According to PET-MAD-S 1.6 (machine-learned potential), indium arsenide has a Voigt–Reuss–Hill shear modulus of 23.46 GPa, a Hill Young's modulus E<sub>H</sub> of 61.63 GPa, an elastic constant C<sub>11</sub> of 74.41 GPa, an elastic constant C<sub>12</sub> of 45.51 GPa, an elastic constant C<sub>44</sub> of 32.46 GPa and a Poisson's ratio (Voigt–Reuss–Hill average) of 0.314. In the lab, it shows a shear modulus of 31.4 GPa (zincblende, isotropic polycrystal average), a Young's modulus of 74 GPa, a C11 of 83.3 GPa, a C12 of 45.26 GPa (single crystal, 293 K), a C44 of 39.59 GPa (single crystal, 293 K) and a Poisson's ratio of 0.28 (polycrystal).
According to MACE-MPA-0 (machine-learned potential), Mg<sub>5</sub>S<sub>4</sub>Se in No. 160 has a Voigt–Reuss–Hill shear modulus of 18.01 GPa, a Hill Young's modulus E<sub>H</sub> of 48.56 GPa, an elastic constant C<sub>11</sub> of 79.54 GPa, an elastic constant C<sub>12</sub> of 44.89 GPa, an elastic constant C<sub>13</sub> of 36.72 GPa and an elastic constant C<sub>33</sub> of 83.56 GPa.
At the PBE+D3(BJ) level, zinc-blende AlAs in F-43m shows a Voigt–Reuss–Hill shear modulus of 39.95 GPa, a Hill Young's modulus E<sub>H</sub> of 101.1 GPa, an elastic constant C<sub>11</sub> of 107.2 GPa, an elastic constant C<sub>12</sub> of 54.01 GPa and an elastic constant C<sub>44</sub> of 52.48 GPa. Experiment gives it a shear modulus of 42.4 GPa, a Young's modulus of 116 GPa, a C11 of 119.3 GPa (zinc blende, 300 K), a C12 of 57 GPa (zincblende, 298 K) and a C44 of 59.5 GPa (zinc blende, 300 K).
At the PET-OMat-S (machine-learned potential) level, Pb<sub>2</sub>Ge<sub>5</sub>Si<sub>5</sub> in No. 156 shows a Voigt–Reuss–Hill shear modulus of 31.59 GPa, a Hill Young's modulus E<sub>H</sub> of 79.78 GPa, an elastic constant C<sub>11</sub> of 102.7 GPa, an elastic constant C<sub>12</sub> of 30.19 GPa, an elastic constant C<sub>13</sub> of 33.31 GPa and an elastic constant C<sub>33</sub> of 105.5 GPa.